Experimentally, unstrained TaSi2 (P6422) has a volume of 14.47 Å³/atom (diffraction). PET-OMAD-S (machine-learned potential) predicts that C40 TaSi2 (uniaxially strained by +3% along [1-100]) has a volume of 14.6 Å³/atom. PET-MAD-S 1.6 (machine-learned potential) predicts that ordered Cd0.25Zn0.75S0.75Se0.25 [#8] (biaxial ε∥ = +1.6%, (001) plane) has a volume of 22.1 Å³/atom. GFN1-xTB (tight binding) predicts that ordered W0.5Mo0.5S1.25Se0.75 [#156] (biaxial ε∥ = -3%, (0001) plane) (remark: doubtful: it relaxed to a cell whose proportions differ from the given one's by over 8%) has a volume of 17.0 Å³/atom. PBE+D3(BJ) predicts that MoSSe [#187] has a volume of 18.4 Å³/atom. r²SCAN predicts that Al6PAs5 [#156] has a volume of 22.5 Å³/atom. GGA-PBE gives ordered Ta0.75Nb0.25 [#225] a volume of 18.2 Å³/atom. When unstrained FeSr2O3F (P4/nmm) is measured, the volume is 13.95 Å³/atom (diffraction). MACE-MPA-0 (machine-learned potential) predicts that Ruddlesden–Popper FeSr2O3F (biaxial ε∥ = +1%, (001) plane) has a volume of 14.8 Å³/atom. In the lab, unstrained SnBa2O4 (I4/mmm) shows a volume of 16.17 Å³/atom (diffraction). GGA-PBEsol gives Ruddlesden-Popper SnBa2O4 (biaxial ε∥ = +3%, (001) plane) a volume of 17.1 Å³/atom. GGA-PBEsol gives Ti4Ir7Ge6 [Im-3m] a volume of 15.0 Å³/atom. r²SCAN gives Sn2GeSi [R3m] a volume of 28.1 Å³/atom. PET-OMAD-S (machine-learned potential) predicts that ordered Hf0.25Zr0.25Ti0.5Si2 [#8] (biaxial ε∥ = +2.4%, (001) plane) has a volume of 15.5 Å³/atom. PET-OMat-S (machine-learned potential) gives ordered Hf0.5Ti0.5FeH [#38] (biaxial ε∥ = -0.8%, (001) plane) a volume of 10.3 Å³/atom. r²SCAN gives NbHfN2 [#8] (biaxial ε∥ = -1%, (001) plane) a volume of 11.1 Å³/atom. GGA-PBE predicts that Zr3CN [#148] has a volume of 15.1 Å³/atom. GGA-PBEsol gives InSbSe3 [#160] a volume of 24.3 Å³/atom. GGA-PBEsol predicts that BiBa2ScO6 [#123] (P4/mmm-ordered, unlike-pair fraction 67%) has a volume of 14.7 Å³/atom. r²SCAN predicts that Zr2AsN2 [#139] (at a pressure of 2 GPa) has a volume of 16.2 Å³/atom. GGA-PBE gives LiMnAs [P4/nmm] a volume of 17.1 Å³/atom. PET-MAD-S 1.6 (machine-learned potential) predicts that Au2In [Amm2] has a volume of 19.7 Å³/atom. GFN1-xTB (tight binding) predicts that ordered Ga0.75Al0.25As [#8] has a volume of 23.4 Å³/atom. LAK gives ordered Mo0.5W0.5O3 [#99] (biaxial ε∥ = +2.25%, (001) plane) a volume of 14.7 Å³/atom. rev-vdW-DF2 gives TiMo2ReTe8 [P-6m2] a volume of 25.9 Å³/atom. r²SCAN gives WTiN2 [#187] (at a pressure of 4 GPa) a volume of 9.7 Å³/atom. MACE-MPA-0 (machine-learned potential) predicts that RuScLa2O6 [#123] has a volume of 13.0 Å³/atom. In experiments on SnO (P4/nmm), the volume is 18.13 Å³/atom (296 K, diffraction). LDA predicts that tetragonal SnO (P4/nmm starting geometry) has a volume of 16.9 Å³/atom. GGA-PBE gives WGeSi [#107] (uniaxially strained by -1.2% along [110]) a volume of 14.4 Å³/atom. As measured, unstrained C (P63/mmc) has a volume of 5.56 Å³/atom (diffraction). r²SCAN gives lonsdaleite (C) [#194] (biaxial ε∥ = +0.8%, (0001) plane) a volume of 5.7 Å³/atom. GGA-PBE gives MgGaInO4 [#160] a volume of 12.3 Å³/atom. MACE-MPA-0 (machine-learned potential) predicts that AgPtAu2 [P-6m2] has a volume of 17.3 Å³/atom. GGA-PBEsol gives ordered MgSn0.5Si0.5N2 [#82] a volume of 12.2 Å³/atom. When WO3 (P21/c) is measured, the volume is 13.24 Å³/atom (diffraction). PET-OMAD-S (machine-learned potential) predicts that WO3 [#74] has a volume of 13.6 Å³/atom. GGA-PBEsol gives VNbTaN3 [#38] a volume of 9.9 Å³/atom.